First-principles data

formula, space group, functional, d ln μ/d ln V of the magnetic moment μ, bulk modulus [GPa], experiment
NiRh2Ir, "I4/mmm, No. 139", r²SCAN, 4.62, 281, -
Zr4FeRh, "P4/mcc, No. 124", r²SCAN, 3.88, 119, -
VRuRhGa, "F-43m, No. 216", r²SCAN, 1.64, 238, -
rutile vanadium(IV) oxide, "P4_2/mnm, No. 136", r2SCAN+U, 0.70, 209, "VO2 (monoclinic M1, P21/c): bulk modulus = 213 GPa (300 K, high-pressure powder XRD)"
V4Ga3Al2, C2/m, r²SCAN, 2.83, 111, -
CeNi2Al5, "Immm, No. 71", r²SCAN, 1.06, 100, -
Co4PdGa5, "P4/mmm, No. 123", r²SCAN, 2.13, 177, -
VCr2Ir5, "Immm, No. 71", r²SCAN, 1.67, 287, -